Calculated properties

Q: What does PET-OMat-S (machine-learned potential) give for AgAuIn2 in Amm2?
A: The shear modulus (Hill average) is 13.44 GPa, the Young's modulus (Hill average) is 37.50 GPa, the Poisson's ratio (Hill average) is 0.395, the longitudinal speed of sound in a polycrystal is 2.765 km/s, the transverse speed of sound in a polycrystal is 1.152 km/s and the elastic Debye temperature is 138.7 K.

Task: estimate the DFT-HSE06 result for tetragonal HfWO4 in I4_1md (remark: doubtful).
Answer: computed smallest direct gap 0.887 eV

When La2CuO4 (Cmce) is measured, the highest zone-centre phonon is 684 cm⁻¹ (10 K, infrared reflectance with Kramers-Kronig analysis).
Q: What does HISS give for T′-phase La2CuO4 (remark: without LO-TO splitting)?
A: The highest zone-center phonon frequency is 522 cm⁻¹.

Q: What does DFT-HSE06 give for Mo5RuRhAl in Pmm2?
A: The computed band gap is 0.00 eV.

Q: What does DFT-HSE06 give for tetragonal Ta2CrIr in P4/mmm (-3.6% biaxial strain in the (001) plane, other dimensions held) (remark: without LO-TO splitting)?
A: The highest zone-center phonon frequency is 321 cm⁻¹.

Task: estimate the DFT-HSE06 result for trigonal Ga2AlSb3 in P3m1.
Answer: computed smallest direct gap 0.797 eV

Task: estimate the r2SCAN-L result for cubic Fe2NiPb in F-43m.
Answer: formation energy 0.30 eV per atom

Task: estimate the DFT-r2SCAN result for tetragonal Cd2SnSiBi4 in I-4.
Answer: density 6.980 g/cm³, mean distance to the nearest neighbour 2.780 Å, lattice constant a 6.665 Å, lattice constant c 12.93 Å and mean distance from the Bi site to its 4 nearest neighbours 2.861 Å

Task: estimate the DFT (LDA) result for orthorhombic MgIr3 in Imm2 (-2.25% biaxial strain in the (001) plane).
Answer: volume 13.6 Å³ per atom

Task: estimate the DFT-PBEsol result for rhombohedral LiAgTa2O6 in R3.
Answer: mean electronic relative permittivity 5.875, long-wavelength refractive index (mean over directions) 2.424 and birefringence (extraordinary less ordinary index) -0.013

Q: What does MACE-MPA-0 (machine-learned potential) give for MgPb2S3 in Immm?
A: The formation energy is -0.77 eV per atom.

Q: What does PET-MAD-S 1.6 (machine-learned potential) give for Sn3Ge in C2/m?
A: The formation energy is 0.06 eV per atom.